DFT results

double perovskite Sr₂CaWO₆ (space group No. 14), r2SCAN-optimized structure by an optimally tuned hybrid with spin-orbit coupling → theoretical direct band gap 5.38 eV [experiment: band gap 3.51 eV (double perovskite, powder, optical gap quoted from earlier work)]
cubic RbBH4 (space group F-43m) by HSE06 hybrid DFT → theoretical direct band gap 7.47 eV
tetragonal CsO₂ by r2SCAN meta-GGA → O spin moment 0.32 Bohr magnetons
CaTe2O5 (space group P21/c) by r2SCAN meta-GGA → cohesive energy E_coh 4.36 eV per atom
kesterite Cu₂ZnGeS₄ by HSEsol → theoretical direct band gap 2.04 eV [experiment: band gap 2.11 eV (10 K, optical transmission)]
Sr4V2O4(Se2O5)(SeO3)4 (space group Fdd2) by optB86b-vdW → theoretical direct band gap 2.65 eV [experiment: band gap 2.66 eV (powder, UV-vis diffuse reflectance)]
rock-salt EuTe (space group Fm-3m) by AM05 → elastic tensor component C33 103 GPa, elastic tensor component C44 15.9 GPa, elastic tensor component C66 15.9 GPa [experiment: C44 16.3 GPa (single crystal, 77.6 K, ultrasonic velocities)]
B2 TlCl by B3LYP → modulus of elasticity in shear (isotropic) 5.54 GPa, isotropic modulus of elasticity E 15.2 GPa, ν (polycrystalline) 0.373, elastic tensor component C11 38.6 GPa, elastic tensor component C12 10.6 GPa, elastic tensor component C13 10.6 GPa [experiment: shear modulus 9.2 GPa, Young's modulus 24 GPa, Poisson's ratio 0.324 (CsCl type, 298 K, Hill average from single-crystal constants, ultrasonic pulse), C11 40.1 GPa (single crystal), C12 15.3 GPa (single crystal)]